Calculated properties

Crystal & Symmetry & Case & Method & Computed smallest direct gap [eV] & expt. \\
\hline
Bi2STeI2 & P3m1 & - & HSE06+D3 & 1.743 & - \\
Mg₃Zn₄Se₇ & #146 & - & LDA & 1.550 & - \\
ordered MgSiP₁.₅As₀.₅ & #5 & - & QSGW & 2.171 & - \\
ordered Mg₀.₅Zn₀.₅NaF₃ & #225 & - & r²SCAN & 5.602 & - \\
chalcopyrite AgAlS2 & I-42d & - & r2SCAN+D3(BJ) & 2.508 & band gap 3.13 eV (single crystal, room-temperature gap) \\
Mg₂GeO₄ & #74 & - & sX-LDA & 4.821 & Mg2GeO4 (spinel, Fd-3m): optical gap 5.1 eV (film, spectroscopic ellipsometry) \\
GaSeH & #1 & - & GW (G0W0@HSE06) & 3.198 & - \\
ordered Sr₀.₅Ca₀.₅S₀.₅Se₀.₅ & #160 & - & GLLB-SC & 5.042 & - \\
ordered In₀.₇₅Ga₀.₂₅Te₀.₅Se₀.₂₅S₀.₂₅ & #8 & [001], [010] shear strain component = +4.5% & DD-RSH-CAM & 1.476 & - \\
LuAlO₃ & #155 & constrained to the GaAlO₃ lattice & DD-PBE0 & 8.133 & - \\
LiTiRhPb & F-43m & - & HSE06 & 1.963 & - \\
Sc2GaN3 & I4/mmm & +2% biaxial strain in the (001) plane, other dimensions held & HLE16 & 0.905 & - \\